DFT results

Bi₆YNa [P4/mmm, tetragonal], at 1.5 GPa / PBEsol / volume 28.3 Å³ per atom
In₂CaSi₂ [P4mm, tetragonal], +1% biaxial strain in the (001) plane / PBEsol / volume 27.4 Å³ per atom
w-boron nitride [P6₃mc, hexagonal] / revPBE / volume 6.0 Å³ per atom [lab value: BN (F-43m): volume = 5.91 Å³/atom (diffraction)]
FeBF5 [P4/n] / PBE+U / volume 12.4 Å³ per atom
Ru₂SrPbO₆ [Fm3̄m, cubic], at 1.5 GPa / MACE-MPA-0 (machine-learned potential) / volume 12.7 Å³ per atom
ScInO₃ [R3, rhombohedral] / MACE-MPA-0 (machine-learned potential) / volume 13.3 Å³ per atom
PtSi [P63mc] / PBEsol / volume 18.9 Å³ per atom [lab value: PtSi (Pnma): volume = 14.79 Å³/atom (diffraction)]
ordered Ga₀.₅Al₀.₅P [Cm, monoclinic] / GFN1-xTB (tight binding) / volume 21.9 Å³ per atom
BaPt5 [P6/mmm], -1.5% biaxial strain in the (0001) plane / PBE / volume 19.5 Å³ per atom
SnPbTe₂ [Pmma, orthorhombic] / PBEsol / volume 32.6 Å³ per atom
3R-WSe2 [R3m], at 3 GPa / LDA / volume 18.5 Å³ per atom [lab value: WSe2 (P63/mmc) at ambient pressure: volume = 20.26 Å³/atom (diffraction)]
Zn6S5Te [P3m1] / SevenNet-l3i5 (machine-learned potential) / volume 21.7 Å³ per atom
Mg₂AsI [R3m, rhombohedral] / r²SCAN / volume 32.0 Å³ per atom
Co₆Cu₄SO₁₂ [Fmm2, orthorhombic] / PBE+U / volume 13.8 Å³ per atom
selenium (Se) [C2/m, monoclinic] / r²SCAN / volume 22.9 Å³ per atom [lab value: Se (P21/c): volume = 29.81 Å³/atom (299 K, diffraction)]
PtNi3GeSi3 [Pm] / MACE-MPA-0 (machine-learned potential) / volume 13.3 Å³ per atom
beta-silicon tetrabromide, -1.5% uniaxial strain along [001] / PET-MAD-S 1.6+D3(BJ) (machine-learned potential) / volume 33.0 Å³ per atom [lab value: unstrained SiBr4 (P21/c): volume = 33.91 Å³/atom (147 K, diffraction)]
gallium nitride (GaN) [P6₃/mmc, hexagonal] / PBEsol / volume 9.6 Å³ per atom [lab value: GaN (P63mc): volume = 11.52 Å³/atom (diffraction)]
Zn₃Cd₃S₅Se [P3m1, trigonal], +2% uniaxial strain along [11-20] / PBEsol / volume 22.6 Å³ per atom
AgCoFeCr [F4̄3m, cubic] / PBEsol / volume 13.2 Å³ per atom
potassium chloride (KCl) / CHGNet 0.3.0+D3(BJ) (machine-learned potential) / volume 30.8 Å³ per atom [lab value: volume = 30.94 Å³/atom (diffraction)]
B₆Sb₅N [P31m, trigonal] / MACE-MPA-0+D3(BJ) (machine-learned potential) / volume 15.7 Å³ per atom
InSc₃YN₅ [Cm, monoclinic], -0.5% biaxial strain in the (010) plane / PBEsol / volume 12.0 Å³ per atom
AlB₇P₈ [P6̄m2, hexagonal], at 4.5 GPa / PET-MAD-S 1.6+D3(BJ) (machine-learned potential) / volume 14.9 Å³ per atom
TiHfBiNaO₆ [F4̄3m, cubic] / r²SCAN / volume 12.5 Å³ per atom
Ti₂PbSrO₆ [I4mm, tetragonal], -0.75% uniaxial strain along [100] / PBE / volume 13.4 Å³ per atom
cobalt ferrite (CoFe₂O₄) [Fd3̄m, cubic], +1% biaxial strain in the (001) plane / rigid-ion Morse (force field) / volume 10.4 Å³ per atom
PbCoNb [F4̄3m, cubic], +1.5% biaxial strain in the (110) plane / PBEsol / volume 18.1 Å³ per atom
AlCr₄CuTe₈ [F4̄3m, cubic], -1.2% uniaxial strain along [110] / MACE-MPA-0 (machine-learned potential) / volume 26.4 Å³ per atom
FePd₃ [R3̄m, rhombohedral] / EAM (force field) / volume 14.0 Å³ per atom
CoFe₁₅ [Pm3̄m, cubic], +1% uniaxial strain along [001] / MEAM (force field) / volume 11.7 Å³ per atom
cesium copper tribromide (CsCuBr₃) [C222₁, orthorhombic], -1.5% biaxial strain in the (010) plane / PBEsol / volume 28.9 Å³ per atom [lab value: unstrained CsCuBr3 (C2221): volume = 30.98 Å³/atom (diffraction)]